First-principles data

Compound	Case	Functional	Result	experimental value
post-perovskite Fe2O3	-	r2SCAN+U+rVV10	volume per atom 9.5 Å3/atom	Fe2O3 (R-3c): volume = 10.06 Å³/atom (diffraction)
orthorhombic Cu3Ge	(001) slab	PBEsol	surface energy 1.15 J/m²	-